Computed values

In the lab, HgSe (F-43m) shows a density of 8.26 g/cm³ (cubic). With PBEsol, we obtain for zinc blende mercuric selenide (remark: doubtful) a D_calc of 7.999 g/cm3.

Calculations on Al3AgPtCo in #99 with PBEsol yield a D_calc of 8.851 g/cm3, a mean nearest-neighbour (NN) spacing of 2.570 Å, a unit cell dimension a of 2.942 Å, a c lattice constant of 9.599 Å and an average distance from the Ag site to its 8 nearest neighbors of 2.778 Å.

Measurements on KI (Fm-3m) find a density of 3.12 g/cm³ (NaCl type) and a = 7.052 Å (NaCl structure, x-ray diffraction). With PBEsol, we obtain for potassium iodide (KI) in #225 a D_calc of 3.237 g/cm3, a mean nearest-neighbour (NN) spacing of 3.492 Å, a unit cell dimension a of 6.984 Å and an average distance from the I site to its 6 nearest neighbors of 3.492 Å.

With PBEsol, we obtain for Rb2IBr in #123 a D_calc of 3.514 g/cm3, a mean nearest-neighbour (NN) spacing of 3.547 Å, an average distance d_avg from I to the 6 nearest atoms of 3.547 Å and an average distance d_avg from Br to the 6 nearest atoms of 3.547 Å.

Calculations on TiHfN2 in #166 with r2SCAN yield a D_calc of 9.973 g/cm3, a mean nearest-neighbour (NN) spacing of 2.188 Å and a unit cell dimension a of 3.117 Å.

In the lab, unstrained MgS (cubic, Fm-3m) shows a density of 2.68 g/cm³ (theoretical density). With PBEsol, we obtain for rock salt magnesium sulphide in #225 (+1% biaxial strain in the (001) plane) a D_calc of 2.657 g/cm3, a mean nearest-neighbour (NN) spacing of 2.576 Å, a shortest Mg–neighbor distance in the first coordination shell of 2.576 Å, a largest Mg–ligand distance in the first coordination shell of 2.615 Å and an ε⊥ (normal to the (001) plane) of -0.529 %.

Experimentally, Cu (Fm-3m) has a density of 8.93 g/cm³ (fcc) and a = 3.615 Å (291 K, X-ray diffraction). Calculations on Cu in Fm-3m with PBEsol yield a D_calc of 9.307 g/cm3, a mean nearest-neighbour (NN) spacing of 2.522 Å, a unit cell dimension a of 3.566 Å and an average distance from the Cu site to its 12 nearest neighbors of 2.522 Å.

With PBEsol, we obtain for InBP2 in P-4m2 a D_calc of 4.444 g/cm3, a mean nearest-neighbour (NN) spacing of 2.166 Å, a unit cell dimension a of 3.556 Å, a c lattice constant of 5.544 Å and an average distance from the In site to its 4 nearest neighbors of 2.480 Å.

Measurements on Sb (R-3m) find a density of 6.68 g/cm³ (α) and a = 4.307, c = 11.273 Å (A7, 299 K). With PBEsol, we obtain for rhombohedral Sb in R-3m a D_calc of 6.768 g/cm3, a mean nearest-neighbour (NN) spacing of 2.931 Å, a unit cell dimension a of 4.327 Å, a c lattice constant of 11.05 Å and an average distance from the Sb site to its 6 nearest neighbors of 3.114 Å.

As measured, unstrained LuH2 (fluorite, Fm-3m) has a density of 9.22 g/cm³. Calculations on fluorite-type lutetium dihydride in #225 (+2.25% biaxial strain in the (001) plane) with PBEsol yield a D_calc of 9.411 g/cm3, a mean nearest-neighbour (NN) spacing of 2.165 Å, a shortest H–neighbor distance in the first coordination shell of 2.165 Å, a largest H–ligand distance in the first coordination shell of 2.165 Å and an ε⊥ (normal to the (001) plane) of -1.973 %.

With PBEsol, we obtain for Al2YScN4 in #160 a D_calc of 4.816 g/cm3, a mean nearest-neighbour (NN) spacing of 2.163 Å, a unit cell dimension a of 3.101 Å, a c lattice constant of 30.29 Å and an average distance from the Y site to its 6 nearest neighbors of 2.321 Å.

Calculations on PtZn in #187 with PBEsol yield a D_calc of 15.12 g/cm3, a mean nearest-neighbour (NN) spacing of 2.625 Å, a unit cell dimension a of 2.837 Å, a c lattice constant of 4.103 Å and an average distance from the Zn site to its 12 nearest neighbors of 2.731 Å.

As measured, Cu3NbTe4 (P-43m) has a = 5.922 Å (powder, X-ray diffraction). With PBEsol, we obtain for sulvanite Cu3NbTe4 in P-43m a D_calc of 6.547 g/cm3, a mean nearest-neighbour (NN) spacing of 2.586 Å, a unit cell dimension a of 5.861 Å and an average distance from the Nb site to its 10 nearest neighbors of 2.818 Å.

Measurements on CsSbF6 (R-3) find a = 7.904, c = 8.261 Å (single crystal, single-crystal X-ray diffraction). With PBEsol, we obtain for CsSbF6 in R-3 a D_calc of 4.186 g/cm3, a mean nearest-neighbour (NN) spacing of 2.059 Å, a unit cell dimension a of 7.919 Å, a c lattice constant of 8.078 Å and an average distance from the Sb site to its 6 nearest neighbors of 1.910 Å.

Calculations on Ag2ZnLa3 in #164 with r2SCAN yield a D_calc of 7.045 g/cm3, a mean nearest-neighbour (NN) spacing of 3.245 Å, a unit cell dimension a of 5.371 Å, a c lattice constant of 6.583 Å, an average distance d_avg from Zn to the 8 nearest atoms of 3.289 Å and an average distance d_avg from Ag to the 8 nearest atoms of 3.291 Å.

Calculations on WNbC in #129 with r2SCAN yield a D_calc of 12.18 g/cm3, a mean nearest-neighbour (NN) spacing of 2.099 Å and a unit cell dimension a of 3.214 Å.